{"compound": "anti-Ruddlesden–Popper Bi2Ca4O", "method": "G0W0 with the Wannier-Mott model (from r²SCAN)", "remark": "estimated for the indirect exciton, with the direct one at 2.19 eV, and with the binding by the Wannier-Mott model", "calculated Eg^opt (G0W0+BSE) [eV]": 1.95}
{"compound": "wolframite indium tantalate", "space_group": "P2/c, no. 13", "method": "G0W0 with the Bethe-Salpeter equation (from r²SCAN)", "remark": "estimated for the indirect exciton, with the direct one at 5.26 eV", "calculated Eg^opt (G0W0+BSE) [eV]": 5.06}
{"compound": "TiSnO4", "space_group": "P-421m", "method": "G0W0 with the Bethe-Salpeter equation (from r²SCAN)", "calculated Eg^opt (G0W0+BSE) [eV]": 3.30, "lowest direct excitonic transition energy from G₀W₀ and the Bethe–Salpeter equation [eV]": 3.30, "calculated Eb of the optical-gap exciton [eV]": 0.43}
{"compound": "hexagonal GaInO3", "method": "G0W0 with the Wannier-Mott model (from r²SCAN)", "remark": "estimated for the indirect exciton, with the direct one at 3.84 eV, and with the binding by the Wannier-Mott model", "calculated Eg^opt (G0W0+BSE) [eV]": 3.54, "measured": "GaInO3 (β-Ga2O3 type, C2/m): band gap = 3.3 eV (approximate)"}
{"compound": "rhombohedral ScAsO3", "space_group": "R3m, no. 160", "method": "G0W0 with the Bethe-Salpeter equation (from r²SCAN)", "remark": "estimated for the indirect exciton, with the direct one at 5.97 eV", "calculated Eg^opt (G0W0+BSE) [eV]": 5.65}
{"compound": "rhombohedral LaOF", "space_group": "R-3m", "method": "G0W0 with the Bethe-Salpeter equation (from r²SCAN)", "calculated Eg^opt (G0W0+BSE) [eV]": 6.18, "lowest direct excitonic transition energy from G₀W₀ and the Bethe–Salpeter equation [eV]": 6.18, "calculated Eb of the optical-gap exciton [eV]": 0.92}
{"compound": "triclinic Sn3Rb2O7", "space_group": "P-1, no. 2", "method": "G0W0 with the Bethe-Salpeter equation (from r²SCAN)", "calculated Eg^opt (G0W0+BSE) [eV]": 4.06, "lowest direct excitonic transition energy from G₀W₀ and the Bethe–Salpeter equation [eV]": 4.08, "calculated Eb of the optical-gap exciton [eV]": 0.64}
{"compound": "bixbyite In2O3", "space_group": "Ia-3", "method": "G0W0 with the Wannier-Mott model (from r²SCAN)", "remark": "with the binding by the Wannier-Mott model", "calculated Eg^opt (G0W0+BSE) [eV]": 2.71, "lowest direct excitonic transition energy from G₀W₀ and the Bethe–Salpeter equation [eV]": 2.71, "measured": "band gap = 2.8 eV (cubic, direct)"}
{"compound": "tetragonal Zn4TeSe2S", "space_group": "I-42m, no. 121", "method": "G0W0 with the Wannier-Mott model (from r²SCAN)", "remark": "with the binding by the Wannier-Mott model", "calculated Eg^opt (G0W0+BSE) [eV]": 2.82, "lowest direct excitonic transition energy from G₀W₀ and the Bethe–Salpeter equation [eV]": 2.82}
{"compound": "orthorhombic barium indate", "space_group": "Ima2, no. 46", "method": "G0W0 with the Wannier-Mott model (from r²SCAN)", "remark": "with the binding by the Wannier-Mott model", "calculated Eg^opt (G0W0+BSE) [eV]": 2.41, "lowest direct excitonic transition energy from G₀W₀ and the Bethe–Salpeter equation [eV]": 2.41, "measured": "optical gap = 2.94 eV (at an unstated temperature, by diffuse reflectance spectroscopy, on a polycrystal)"}
{"compound": "mullite-type Ga4Bi2O9", "method": "G0W0 with the Bethe-Salpeter equation (from r²SCAN)", "calculated Eg^opt (G0W0+BSE) [eV]": 4.52, "lowest direct excitonic transition energy from G₀W₀ and the Bethe–Salpeter equation [eV]": 4.55, "calculated Eb of the optical-gap exciton [eV]": 0.42, "measured": "band gap = 2.75 eV (powder)"}
{"compound": "orthorhombic calcium stannate", "method": "G0W0 with the Bethe-Salpeter equation (from r²SCAN)", "remark": "estimated for the indirect exciton, with the direct one at 4.56 eV", "calculated Eg^opt (G0W0+BSE) [eV]": 4.46, "measured": "band gap = 4.4 eV (orthorhombic perovskite)"}
{"compound": "Sc2Ge2O7", "space_group": "Fd-3m", "method": "G0W0 with the Bethe-Salpeter equation (from r²SCAN)", "remark": "estimated for the indirect exciton, with the direct one at 5.69 eV", "calculated Eg^opt (G0W0+BSE) [eV]": 5.59}
{"compound": "chalcopyrite CdSiAs2", "space_group": "I-42d", "method": "G0W0 with the Wannier-Mott model (from r²SCAN)", "remark": "with the binding by the Wannier-Mott model", "calculated Eg^opt (G0W0+BSE) [eV]": 1.48, "lowest direct excitonic transition energy from G₀W₀ and the Bethe–Salpeter equation [eV]": 1.48, "measured": "band gap = 1.55 eV"}
{"compound": "monoclinic ZnMg3O4", "space_group": "Cm, no. 8", "method": "G0W0 with the Bethe-Salpeter equation (from r²SCAN)", "calculated Eg^opt (G0W0+BSE) [eV]": 4.91, "lowest direct excitonic transition energy from G₀W₀ and the Bethe–Salpeter equation [eV]": 4.91, "calculated Eb of the optical-gap exciton [eV]": 0.47}
{"compound": "Na2Se2O7", "space_group": "P-1", "method": "G0W0 with the Bethe-Salpeter equation (from r²SCAN)", "remark": "estimated for the indirect exciton, with the direct one at 5.00 eV", "calculated Eg^opt (G0W0+BSE) [eV]": 4.87}